PBE predicts that a neutral Sb monovacancy (VSb) (next to 3 Al and 1 Ga) in Ga2AlPSb2 (space group P3m1) (24-site supercell, all Δμ = 0 relative to the elemental phases) has a formation energy E_f of 2.8 eV.
PBE predicts that a neutral Ni vacancy (next to 12 Al) in Ti2TaNi2Al11 (space group P4mm) (32-atom cell) has an avg. 1NN radial relaxation around the defect (+ outward, − inward) of 0.018 angstrom and a displacement d_max of the most displaced host atom of 0.101 angstrom.
PBEsol gives the (11-20) facet of wurtzite beryllium oxide (8.1 Å thick layer) a specific surface energy of 1.6 J m⁻².
PBE predicts that a Bi substitutional on Ti (BiTi) (site 1 of 2) in ZrTi4N5 (space group Immm) (dopant: Bi, 12.5%) has a cell parameter a of 3.134 angstrom, a cell length b of 4.431 angstrom, a c-axis lattice parameter of 15.69 angstrom, an average distance from the impurity site to the 6 nearest atoms of 2.372 angstrom and a volume change per atom of 7.239 %.
Measurements on bulk MgO (Fm-3m) find a band gap of 7.7 eV (direct, optical). HSE06 gives the (0 0 1) facet of magnesium oxide (space group Fm-3m) (8.4 Å thick layer) a theoretical lowest direct bandgap of 4.948 eV.
PBE predicts that corundum-type vanadium sesquioxide (remark: doubtful) has a DOS near EF (about ±0.2 eV) of 0.318 states/eV per atom and a spin polarization around the Fermi energy of 41.38 %.
r²SCAN predicts that Al4SbAs3 (space group P-43m) has an average volume per atom of 24 Å3/atom.
AM05 gives Ta4NbVC2N4 (space group P3m1) a DOS near EF (about ±0.4 eV) of 0.426 states/eV per atom.
As measured, AlN (F-43m) has a smallest direct gap of 5.93 eV (film, spectroscopic ellipsometry). PBE gives the (110) surface of AlN (space group F-43m) (6.2 Å film) a theoretical lowest direct bandgap of 2.825 eV.
PBEsol predicts that a (111) slab of Fe3Pt (~9 Å thick) has a vacuum work function of 5.0 eV.
PBE predicts that a neutral Cd monovacancy (VCd) in a sheet of cadmium chloride (simulation box of 36 atoms) has a theoretical widest band gap in the vicinity of the Fermi level of 3.872 eV and a theoretical E_LUMO − E_HOMO of 0.000 eV.
PBEsol predicts that the (100) surface of HfVO4 (space group Cmmm) (13.1 Å film) (remark: doubtful) has a vacuum work function of 6.1 eV.
SCAN gives Ge substituting for Al in Cu2InAlO4 (space group P-3m1) (1 in 4) a theoretical widest band gap in the vicinity of the Fermi level of 0.251 eV and a theoretical E_LUMO − E_HOMO of 0.000 eV.
SCAN gives Zn4TeSeS2 (space group P-42m) an average volume per atom of 22 Å3/atom.
LDA gives the (1 1 0) facet of indium monotelluride (space group Fm-3m) (17.4 Å thick layer) (remark: doubtful: it includes the strain energy of another functional's geometry) a specific surface energy of 0.5 J m⁻².
PBE gives the (1 0 0) facet of InGaSeTe (space group C2) (12.7 Å thick layer) a ⟨dNN⟩ of 2.679 angstrom, a distance between the top and bottom atomic planes of the slab of 11.68 angstrom and a shortest interatomic distance of 2.481 angstrom.
LAK gives a sheet of In2TeS (remark: doubtful: it includes the strain energy of another functional's geometry) an E_form of -0.6 eV/atom.
r²SCAN predicts that a neutral Ag-on-Hf antisite in AgHf2Sb3 (space group P-4m2) (24-atom cell) (remark: doubtful: the average over energy may be far from the value at the Fermi level itself, and can even change the other way) has a DOS near EF (about ±0.4 eV) of 0.438 states/eV per atom.
r²SCAN gives Sr3Zr2NbO9 (space group P-3m1) a theoretical E_gap of 0.0 eV.
PBEsol gives neutral antisite Si on the Ge sublattice (SiGe) (site 1 of 5) in SiGe (space group P1) (in the silicon-rich limit, using a cell of 30 atoms) a formation energy E_f of 0.0 eV.
PBE+D3(BJ) predicts that a Sb substitutional on Mo (SbMo) in WMoSe4 (space group P-6m2) (biaxial ε∥ = +2.4% on (0001), doping level 1/4) has an energy of substitution of 4.2 eV.
PW91 gives a neutral Sb monovacancy (VSb) in Cu4SbAs (space group P4mm) (simulation box of 24 atoms) a DOS near EF (about ±0.4 eV) of 0.343 states/eV per atom.
PBEsol gives the (0 0 1) facet of rocksalt indium nitride (space group Fm-3m) (13.9 Å thick layer) a vacuum work function of 4.3 eV.
PBEsol predicts that N substituting for O (site 3 of 3) in GeSn3O8 (space group Immm) (1 in 16) has a net spin magnetic moment per cell of 1 Bohr magnetons and a largest local spin magnetic moment μ_spin of 0.299 Bohr magnetons.